At the r²SCAN level, Ca4AlSi3 in Pmm2, No. 25 shows an elastic shear modulus of 39.2 GPa, a Young's modulus E of 93.6 GPa, a ν of 0.20, a density of 2.27 g/cm^3, a hydrostatic bulk modulus of 51.1 GPa and a universal anisotropy index (5G_V/G_R + K_V/K_R − 6) of 0.10. At the r2SCAN+rVV10 level, Cs6At2Br3 in C2/m, No. 12 shows a shortest Cs–Br bond length of 3.62 angstrom and a shortest Cs–At bond length of 3.87 angstrom. According to r²SCAN, calcium monosilicide in Pnma, No. 62 has a formation energy of -0.60 eV/atom. In experiments on CaSi (Cmcm), the formation enthalpy is -99.2 kJ/mol (give or take 0.023, at 298 K, from vapour pressures by Knudsen effusion). According to r²SCAN, ZrVSi in P4/nmm, No. 129 has a compression modulus of 155 GPa. According to r²SCAN, SrSnSi in C2/m, No. 12 has an Im ε_inter at ħω = 0.5 eV of 1.6, an Im ε_inter at ħω = 0.75 eV of 2.8, an Im ε_inter at ħω = 1 eV of 4.7, an Im ε_inter at ħω = 1.25 eV of 7.2, an Im ε_inter at ħω = 1.5 eV of 8.2 and an Im ε_inter at ħω = 2 eV of 19. According to r²SCAN, CoIr2 in Pnma has a mean atomic volume of 13.2 Å³ per atom. At the r²SCAN level, HfZrAg3 in P4/nmm, No. 129 shows a Zr spin moment magnitude (with SOC) of 0.32 Bohr magnetons. According to r²SCAN, NdRhGe in Pnma, No. 62 has an ω_p of 2.63 eV, a r.m.s. Fermi speed of 2.98 ×10⁵ m/s, a product of electrical resistivity ρ and carrier mean free path λ of 23.0 ×10⁻¹⁶ Ω m², a smallest principal plasma frequency of 2.41 eV, a largest principal plasma frequency of 2.87 eV and a resistivity scaling figure of merit ρλ for the best axis of 21.2 ×10⁻¹⁶ Ω m². According to r²SCAN, Sr3HgIn in Cmcm, No. 63 has an unscreened free-electron (Drude) plasma energy of 2.77 eV, a minimum Drude plasma frequency over polarization directions of 2.70 eV, an energy of the lowest-lying plasmon of 9.12 eV, a plasmonic quality factor −ε_1/ε_2 at 633 nm of 0.98, a fraction of incident sunlight absorbed by an opaque specimen of 35 % and a VLT (10 nm film) of 47 %. According to r²SCAN, Sc4CuZn2Al in R-3m, No. 166 has a η of the EFG at Al of 0.00, an Al quadrupolar coupling constant C_Q (absolute value) of 1.48 MHz and a highest Al NQR frequency of 0.444 MHz. At the HSE level, nickel monotelluride in R-3m, No. 166 shows a calculated energy band gap of 0.00 eV. According to r²SCAN, ordered Hf0.5Zr0.5SiO4 in I-4m2, No. 119 has a r2SCAN-calculated gap in the absence of spin-orbit effects of 5.33 eV. According to r2SCAN+U, Li3VSiO4(CO3) in P21/m has a shortest C–O bond length of 1.27 angstrom, a shortest Si–O bond length of 1.62 angstrom, a shortest Li–O bond length of 1.91 angstrom and a shortest V–O bond length of 1.95 angstrom. According to HSE, LuRhF7 in P21 has a calculated energy band gap of 2.27 eV. According to r²SCAN, SrNb2S4 in Pbcm has a ⟨V_Bader⟩(Sr) of 20.0 Å³, a ⟨V_Bader⟩(Nb) of 13.6 Å³ and a ⟨V_Bader⟩(S) of 25.3 Å³. At the r2SCAN+rVV10 shifted to the HSE06 gap level, LiC3O3N3H3Cl in R3m, No. 160 shows an ordinary refractive index at 589 nm of 1.77 and a refractive index along the c axis at 589 nm of 1.46.